L12 LaSn3: calculated and measured properties

Resistivity at 300 K
- calculated, r2SCAN meta-GGA: 26.55 μΩ cm
- calculated, PBEsol + spin-orbit coupling: 22 μΩ cm
- calculated, GGA-PBEsol: 19.3 μΩ cm
- expt.: 19.5 μΩ cm (AuCu3 type, single crystal, 300 K, four-probe dc)

C11
- calculated, PET-OMAD-S (machine-learned potential): 67.58 GPa
- calculated, MACE-MPA-0 (machine-learned potential): 71.27 GPa
- calculated, rev-vdW-DF2: 72.13 GPa
- calculated, GGA-PBE: 79.26 GPa
- calculated, DFT-LDA: 100.8 GPa
- calculated, PET-MAD-S 1.6 (machine-learned potential): 68.63 GPa
- calculated, PET-OMat-S (machine-learned potential): 87.62 GPa
- calculated, r2SCAN meta-GGA: 86.86 GPa
- calculated, PBE+D3: 83.26 GPa
- calculated, GGA-PBEsol: 93.9 GPa
- expt.: 70.5 GPa (295 K, inelastic neutron scattering)

Formation energy
- calculated, GGA-PBEsol: -0.654 eV/atom
- calculated, SCAN: -0.625 eV/atom
- calculated, r²SCAN+rVV10: -0.612 eV/atom
- calculated, MACE-MPA-0 (machine-learned potential): -0.586 eV/atom
- calculated, PBEsol+D3: -0.67 eV/atom
- calculated, WC: -0.641 eV/atom
- calculated, SevenNet-l3i5 (machine-learned potential): -0.58 eV/atom
- calculated, DFT-LDA: -0.653 eV/atom
- calculated, rev-vdW-DF2: -0.549 eV/atom
- calculated, PET-OMAD-S (machine-learned potential): -0.583 eV/atom
- calculated, GGA-PBE: -0.57 eV/atom
- calculated, PET-OMat-S (machine-learned potential): -0.581 eV/atom
- calculated, r2SCAN meta-GGA: -0.558 eV/atom
- calculated, revPBE: -0.498 eV/atom
- expt.: -60.25 kcal/mol, or -0.6532 eV/atom (formation enthalpy, AuCu3 type, 298 K, DTA)
- expt.: -253.6 kJ/mol, or -0.6571 eV/atom (formation enthalpy)
- expt.: -253 kJ/mol, or -0.655 eV/atom (formation enthalpy, AuCu3 type, 298 K, calorimetry)
- expt.: -60.6 kcal/mol, or -0.657 eV/atom (formation enthalpy, AuCu3 type)

C44
- calculated, DFT-LDA: 44.28 GPa
- calculated, GGA-PBE: 34.77 GPa
- calculated, PET-MAD-S 1.6 (machine-learned potential): 24.85 GPa
- calculated, GGA-PBEsol: 42.03 GPa
- calculated, MACE-MPA-0 (machine-learned potential): 30.26 GPa
- calculated, PBE+D3: 35.71 GPa
- calculated, PET-OMAD-S (machine-learned potential): 29.41 GPa
- calculated, r2SCAN meta-GGA: 36.88 GPa
- calculated, PET-OMat-S (machine-learned potential): 33.77 GPa
- calculated, rev-vdW-DF2: 31.45 GPa
- expt.: 33.5 GPa (295 K, inelastic neutron scattering)

Lattice constant a
- calculated, r2SCAN meta-GGA: 4.799 Å
- calculated, GGA-PBEsol: 4.731 Å
- calculated, GGA-PBE: 4.815 Å
- expt.: 4.77 Å (L1_2)
- expt.: 4.769 Å
- expt.: 4.778 Å (polycrystal, powder X-ray diffraction)
- expt.: 4.782 Å (ordered Cu3Au type)

C12
- calculated, GGA-PBEsol: 48.57 GPa
- calculated, PBE+D3: 43.86 GPa
- calculated, MACE-MPA-0 (machine-learned potential): 41.81 GPa
- calculated, r2SCAN meta-GGA: 45.91 GPa
- calculated, PET-OMat-S (machine-learned potential): 35.75 GPa
- calculated, GGA-PBE: 41.64 GPa
- calculated, PET-OMAD-S (machine-learned potential): 53.94 GPa
- calculated, rev-vdW-DF2: 42.54 GPa
- calculated, DFT-LDA: 52.44 GPa
- calculated, PET-MAD-S 1.6 (machine-learned potential): 37.48 GPa
- expt.: 42 GPa (295 K, inelastic neutron scattering)

Superconducting temperature
- calculated, PBEsol + spin-orbit coupling, by McMillan's formula: 3.7 K
- calculated, anisotropic Eliashberg theory in r²SCAN: 6.5 K
- calculated, r²SCAN, by McMillan's formula: 6.4 K
- calculated, r2SCAN meta-GGA: 6.4 K
- calculated, r²SCAN, by Allen and Dynes formula: 6.8 K
- calculated, isotropic Eliashberg theory in r²SCAN: 6.4 K
- calculated, PBEsol + spin-orbit coupling, by Allen and Dynes formula: 3.9 K
- calculated, PBEsol + spin-orbit coupling: 3.5 K
- expt.: 6.02 K (L1_2)
- expt.: 6.4 K (roughly)
- expt.: 6.55 K (AuCu3 type)
- expt.: 6.45 K (Cu3Au type)

Thermal expansion at 300 K
- calculated, PET-OMAD-S (machine-learned potential): 16.23 10⁻⁶/K
- calculated, PBEsol, fully quasi-harmonic: 19.5 10⁻⁶/K
- calculated, PBEsol, quasi-harmonic to first order: 17.3 10⁻⁶/K
- calculated, GGA-PBEsol: 16.88 10⁻⁶/K
- calculated, r²SCAN, quasi-harmonic to first order: 20.1 10⁻⁶/K
- calculated, r2SCAN meta-GGA: 23.5 10⁻⁶/K
- expt.: 18.8 10⁻⁶/K (293 K)

Electron-phonon coupling
- calculated, PBEsol + spin-orbit coupling: 0.78
- calculated, r2SCAN meta-GGA: 1.11
- calculated, linear response in r²SCAN: 1.11
- calculated, GGA-PBEsol: 0.833
- expt.: 0.8 (by McMillan's formula, experimental value quoted from Toxen et al.)

Bulk modulus
- calculated, MACE-MPA-0 (machine-learned potential): 51.63 GPa
- calculated, PBE+D3: 57.68 GPa
- calculated, DFT-LDA: 68.55 GPa
- calculated, r²SCAN+rVV10: 62 GPa
- calculated, GGA-PBEsol: 63.55 GPa
- calculated, PET-MAD-S 1.6 (machine-learned potential): 47.86 GPa
- calculated, GGA-PBE: 54.18 GPa
- calculated, PET-OMAD-S (machine-learned potential): 58.49 GPa
- calculated, rev-vdW-DF2: 52.41 GPa
- calculated, r2SCAN meta-GGA: 59 GPa
- calculated, PET-OMat-S (machine-learned potential): 53.04 GPa
- expt.: 51.5 GPa (295 K, from elastic constants of the neutron phonon dispersion)